DFT results

When Sc2InGaO6 in R3 is calculated with PBEsol, the theoretical band gap is 3.01 eV.

When magnesium tin nitride in P3m1 is calculated with HSEsol, the theoretical band gap is 0.54 eV. In the lab, MgSnN2 (alloy, Fm-3m) shows a band gap of 2.3 eV.

We ran r2SCAN on Ga4Se3Te3 in Pm and found that its theoretical band gap is 0.28 eV.

We ran LDA on La3YO6 in R-3 and found that its theoretical band gap is 3.78 eV.

When cation-ordered wurtzite Zn3WN4 (-1.2% biaxial strain in the (100) plane) is calculated with PBE0@PBE, the theoretical band gap is 4.72 eV. Experimentally, unstrained Zn3WN4 (Pmn21) has a band gap of 4.0 eV (powder, diffuse reflectance).

When sodium oxide in Fm-3m (+2.4% uniaxial strain along [111], other dimensions held) is calculated with B3LYP, the theoretical band gap is 3.59 eV.

When WMoO6 in P4cc (-1% biaxial strain in the (001) plane) is calculated with HSE06@PBE, the theoretical band gap is 2.54 eV.

We ran GW (G₀W₀@PBE) on gallium nitride (on the lattice of AlN) and found that its theoretical band gap is 3.44 eV. Measurements on unstrained GaN (wurtzite, P63mc) find a band gap of 3.4 eV (optical).

We ran r2SCAN on tungsten trisulfide in P6/mmm (at 3 GPa) and found that its theoretical band gap is 0.00 eV.

We ran PBEsol+D3(BJ) on Cs2AuPCl6 in P4/mmm and found that its theoretical band gap is 0.00 eV.

We ran PBE+D3 on magnesium metasilicate in Cm (+0.75% biaxial strain in the (100) plane) and found that its theoretical band gap is 1.60 eV. Experimentally, unstrained MgSiO3 (enstatite, Pbca) has a band gap of 8.8 eV (300 K, normal-incidence specular reflectance).

We ran HSE06@PBE on sodium niobate in R3c (+1.5% uniaxial strain along [0001], other dimensions held) and found that its theoretical band gap is 4.76 eV. Experiment gives unstrained NaNbO3 (Pbcm) a band gap of 3.26 eV.

We ran HSE06@PBE on Li2O in Fm-3m (-0.8% biaxial strain in the (111) plane) and found that its theoretical band gap is 6.68 eV. Experimentally, unstrained Li2O (Fm-3m) has a band gap of 8.0 eV.

We ran B3LYP on ScGa2AlO6 in R3 and found that its theoretical band gap is 6.32 eV.

We ran GW (G₀W₀@PBEsol) on marcasite iron disulfide (-1.5% biaxial strain in the (001) plane) (remark: doubtful: the step to a band edge, which was taken from another method's bands, may not hold here) and found that its theoretical band gap is 0.68 eV.

When KSrBr3 in P4/mbm (on the lattice of KSrCl3) is calculated with HSE06@PBE, the theoretical band gap is 5.19 eV.

We ran TPSS on zirconium ditelluride in P-3m1 and found that its theoretical band gap is 0.00 eV.

We ran r2SCAN on Zr3VO8 in Pm-3m (at 2 GPa) and found that its theoretical band gap is 0.00 eV.

When zinc-blende AlP in F-43m (+2.25% biaxial strain in the (001) plane, other dimensions held) is calculated with HSE06, the theoretical band gap is 2.33 eV. Experimentally, unstrained AlP (zincblende, F-43m) has a band gap of 2.45 eV (298 K, indirect).

When rutile HfO2 in P42/mnm is calculated with GW (G₀W₀@PBE), the theoretical band gap is 5.49 eV. When HfO2 (phase not stated) is measured, the band gap is 5.8 eV (approximate value).

When a nanosheet of vanadium diselenide is calculated with HSEsol, the theoretical band gap is 0.00 eV.

We ran revPBE on RhCo3 in Pm-3m and found that its theoretical band gap is 0.00 eV.

We ran PBEsol on CaGa2P2 in P6_3/mmc (remark: doubtful: the gap is so narrow that the bands may be crossed or inverted) and found that its theoretical band gap is 0.10 eV.

When Ge9Si in I-4m2 (-2.4% biaxial strain in the (001) plane) is calculated with HSE06 (remark: doubtful: the k-mesh, or the interpolation on it, may be too coarse), the theoretical band gap is 0.86 eV.